Calculated properties

| Formula | Symmetry | System | Functional | Remark | Result | experiment |
|---|---|---|---|---|---|---|
| GaBP2 | R3m | using the GaBAs2 cell parameters | DFT (r2SCAN) | - | Voigt–Reuss–Hill shear modulus 65.13 GPa; Young's modulus (Voigt–Reuss–Hill average) 143.4 GPa; stiffness matrix element C11 139.6 GPa; stiffness matrix element C12 22.77 GPa; stiffness matrix element C13 8.28 GPa | - |
| InGaZnO4 | R3m | - | DFT (r2SCAN) | doubtful | hole effective mass m_h* harmonically averaged over directions 1.205 m_0 | - |
| beta-SnS | Cmcm | uniaxially strained by +0.8% along [010] | r2SCAN+rVV10 | - | mean atomic volume 24.1 Å^3/atom | unstrained SnS (Pnma): volume = 24.19 Å³/atom (diffraction) |
| BaSF6 | C2 | - | HSE12s | - | computed direct band gap 6.416 eV; 50th-percentile optical transition energy 12.97 eV | - |
| ZnGa2S2TeSe | P1 | - | DD-RSH-CAM | - | computed E_g 2.69 eV | - |
| ordered Li3As0.5Sb0.5 | P-6m2 | - | BEEF-vdW | - | wavenumber of the lowest-lying optical phonon at the Brillouin zone centre (negative if imaginary) -323.5 cm-1 | - |
| Co2Al3 | P-3m1 | - | DFT (LDA) | - | mean density of states in a window of roughly ±0.2 eV centred on E_F 0.761 states/eV per atom | - |
| ordered Hg0.5Zn0.5Se0.25Te0.75 | P-4m2 | - | PBEsol+D3(BJ) | - | mean atomic volume 28.5 Å^3/atom | - |
| Y2Ni3 | Cmce | - | SevenNet-0 (machine-learned potential) | without LO-TO splitting | highest-frequency Γ mode without LO–TO splitting 243 cm-1 | - |
| C14H18Br2At2N2 | P-1 | under 4.5 GPa | hybrid DFT (HSE06) | doubtful: the cell isn't fully relaxed | mean atomic volume 10.2 Å^3/atom | - |
| MgAl2SiO6 | R3 | - | DFT (r2SCAN) | - | electron effective mass m* 0.40 m_0 | - |
| ordered Cs0.75Rb0.25Br | Im-3m | - | PET-MAD-S 1.6 (machine-learned potential) | - | wavenumber of the lowest-lying optical phonon at the Brillouin zone centre (negative if imaginary) 33.12 cm-1 | - |
| Ta2MoO8 | Cmm2 | - | WC | - | hole effective mass m_h* harmonically averaged over directions 2.399 m_0 | - |
| Au8Mg3 | C2/m | - | DFT (r2SCAN) | - | mean atomic volume 17.3 Å^3/atom | - |
| Ni2Cu4Al | C2/m | - | DFT (PBEsol) | - | mean atomic volume 11.4 Å^3/atom | - |
| NbVN2 | Pmm2 | uniaxially strained by +1.5% along [010] | TPSS | - | mean density of states in a window of roughly ±0.2 eV centred on E_F 0.127 states/eV per atom | - |
| LaYbH2O4 | Pm | -1.6% biaxial strain in the (100) plane | r2SCAN+rVV10 | 4f levels left out | strain energy 3.819 meV atom⁻¹; ⟨σ_∥⟩ (tension positive) -3.126 GPa | - |
| ordered Hf2TiSi0.5Ge1.5 | Amm2 | uniaxially strained by -2.4% along [100] | DFT (r2SCAN) | - | mean density of states in a window of roughly ±0.2 eV centred on E_F 0.712 states/eV per atom; strain energy 5.937 meV atom⁻¹; longitudinal stress in uniaxial tension (+) or compression (−) -4.387 GPa | - |
| LiNbPt2 | P4/mmm | (001) in-plane biaxial strain of +2%, no out-of-plane cell relaxation | DFT (r2SCAN) | - | ⟨d_NN⟩ 2.672 angstrom; shortest center-to-vertex distance in the Li coordination polyhedron 2.630 angstrom; first-shell Li bond distance (max.) 2.935 angstrom | - |
| Bi2Si3O9 | P63/m | - | DFT (r2SCAN) | - | lattice parameter a 6.835 angstrom; lattice parameter c 9.519 angstrom; calculated density 5.572 g/cc; ⟨d_NN⟩ 1.696 angstrom; shortest center-to-vertex distance in the Si coordination polyhedron 1.614 angstrom; first-shell Si bond distance (max.) 1.648 angstrom | - |
| Ni2Ge | P63/mmc | uniaxially strained by -1.6% along [11-20] | rSCAN | - | mean density of states in a window of roughly ±0.2 eV centred on E_F 0.580 states/eV per atom | - |
| CsK2MnO4 | I-42m | - | hybrid DFT (HSE06) | - | enthalpy of formation -1.58 eV per atom | - |
| Sc6C | P-31m | - | MS2 | - | mean density of states in a window of roughly ±0.2 eV centred on E_F 1.546 states/eV per atom | - |
| C5H14ClN3 | P21/c | under 8 GPa | PBEsol+D3(BJ) | - | computed E_g 4.21 eV | - |
| Mg5In | Amm2 | - | DFT (r2SCAN) | - | computed E_g 0.00 eV | - |
| BaPtSi3 | I4mm | biaxially strained by -3% in the (001) plane | DFT (PBEsol) | - | mean density of states in a window of roughly ±0.2 eV centred on E_F 0.293 states/eV per atom; strain energy 22.00 meV atom⁻¹; ⟨σ_∥⟩ (tension positive) -6.385 GPa | - |
| BiInO3 | Pna21 | +2.25% biaxial strain in the (100) plane | DFT (r2SCAN) | - | computed E_g 3.41 eV | - |
| Ga2SSe2 | C2/m | - | AM05 | - | enthalpy of formation -0.51 eV per atom | - |
| Ta2CoIrGe2 | Pmc21 | - | DFT (LDA) | doubtful: the average over energy may be far from the value at the Fermi level itself, and can even change the other way | mean density of states in a window of roughly ±0.4 eV centred on E_F 0.461 states/eV per atom | - |
| BaMg2Pd | Cmcm | - | DFT (PBEsol) | - | enthalpy of formation -0.42 eV per atom | - |
| C10H4Br4N2 | Cc | at 6 GPa | HSE06+D3(BJ) | - | computed direct band gap 3.881 eV | - |
| LiCaBi | P63/mmc | - | DFT (LDA) | - | computed E_g 0.00 eV | - |